Q: What does SCAN+rVV10 give for Ir₇Ni (#225)?
A: The volume is 13.3 Å³ per atom.

Q: What does r2SCAN+D3(BJ)-ATM give for Pd₅Ag (#12) (+1% biaxial strain in the (001) plane)?
A: The volume is 15.3 Å³ per atom.

Q: What does DFT-r2SCAN give for La4Ir3Zn (Pmm2) (+4.5% uniaxial strain along [100])?
A: The volume is 25.0 Å³ per atom.

Task: estimate the BEEF-vdW result for CuGe₄ (#152).
Answer: volume 18.9 Å³ per atom

Task: estimate the DFT-PBEsol result for MnCoGe (#62).
Answer: volume 12.4 Å³ per atom

Q: What does DFT-PBEsol give for TaCr₈ (#139)?
A: The volume is 11.9 Å³ per atom.

Task: estimate the r2SCAN+D3(BJ) result for TiV₃In₂Ge₂ (#156).
Answer: volume 17.4 Å³ per atom

Q: What does DFT-PBEsol give for Sn₂Mn₃S₃Se₂ (#160)?
A: The volume is 25.2 Å³ per atom.

Task: estimate the PET-OMat-S (machine-learned potential) result for Fe₃Si₂ (#166) (-1.5% biaxial strain in the (0001) plane).
Answer: volume 12.3 Å³ per atom

Task: estimate the optPBE-vdW result for rhombohedral NiLa₂MnO₆.
Answer: volume 11.9 Å³ per atom

Task: estimate the DFT-r2SCAN result for K₂GeClBr₅ (#107).
Answer: volume 30.5 Å³ per atom

Task: estimate the DFT-PBEsol result for ScCrW₄ (#8) (at 3 GPa).
Answer: volume 15.3 Å³ per atom

Q: What does DFT-r2SCAN give for arsenic dioxide (AsO₂) (#141)?
A: The volume is 12.2 Å³ per atom.
When AsO2 (Pnma) is measured, the volume is 13.63 Å³/atom (diffraction).

Task: estimate the DFT-PBEsol result for gallium niobate (GaNbO₄) (#1).
Answer: volume 12.6 Å³ per atom
When GaNbO4 (C2) is measured, the volume is 12.59 Å³/atom (diffraction).

Task: estimate the DFT-r2SCAN result for Pb₄SnSe₃Te₂ (#160) (+1.5% biaxial strain in the (11-20) plane).
Answer: volume 31.8 Å³ per atom

Task: estimate the DFT-PBEsol result for W4Cr9 (R-3m).
Answer: volume 12.7 Å³ per atom

Task: estimate the DFT-r2SCAN result for MnP-type vanadium monosulfide (-1.6% uniaxial strain along [100]).
Answer: volume 13.5 Å³ per atom
In the lab, unstrained VS (Pnma) shows a volume of 14.11 Å³/atom (diffraction).

Q: What does DFT (LDA) give for double perovskite LiBa₂O₆I?
A: The volume is 13.2 Å³ per atom.

Task: estimate the DFT-r2SCAN result for SrPbH₂O₂ClBr (#156) (+1.6% uniaxial strain along [11-20]).
Answer: volume 19.6 Å³ per atom

Q: What does DFT-PBEsol give for K₃MnCl₅ (#140)?
A: The volume is 27.5 Å³ per atom.

Q: What does PBEsol+D3(BJ) give for SrCuSeF (#129)?
A: The volume is 16.9 Å³ per atom.
When it is measured, the volume is 18.25 Å³/atom (diffraction).

Task: estimate the vdW-DF3-opt2 result for SrCa₂N₂ (#164).
Answer: volume 18.3 Å³ per atom

Q: What does HSE06+D3(BJ) give for C₈H₇Cl₄N₂O₂ (#11) (at 1.5 GPa)?
A: The volume is 10.9 Å³ per atom.
As measured, C8H7Cl4N2O2 (P21/m) at ambient pressure has a volume of 11.99 Å³/atom (100 K, diffraction).

Task: estimate the MACE-MPA-0 (machine-learned potential) result for NaLiSe (Cmme).
Answer: volume 26.4 Å³ per atom

Q: What does DFT-PBEsol give for Ga₅Al₂P₃Sb₄ (#160) (+2% biaxial strain in the (0001) plane)?
A: The volume is 25.7 Å³ per atom.

Task: estimate the GAM result for Cs₅AgO₂Te (#123).
Answer: volume 42.8 Å³ per atom

Q: What does DFT-r2SCAN give for MgPbZn₂Se₂S₂ (#8)?
A: The volume is 23.2 Å³ per atom.

Task: estimate the r2SCAN+rVV10 result for nickel oxide (NiO) (#87).
Answer: volume 10.3 Å³ per atom
Experimentally, NiO (Fm-3m) has a volume of 9.08 Å³/atom (diffraction).

Q: What does DFT-r2SCAN give for Ag₅Pd₃Al (#44)?
A: The volume is 16.1 Å³ per atom.

Q: What does r2SCAN+D3(BJ) give for wurtzite indium antimonide?
A: The volume is 34.7 Å³ per atom.
In experiments on InSb (F-43m), the volume is 33.85 Å³/atom (diffraction).

Task: estimate the PET-OMat-S (machine-learned potential) result for Rb₂CdPbTe₄ (#132).
Answer: volume 37.8 Å³ per atom

Q: What does DFT-r2SCAN give for V₆RuCo (#200) (-0.5% uniaxial strain along [001])?
A: The volume is 12.9 Å³ per atom.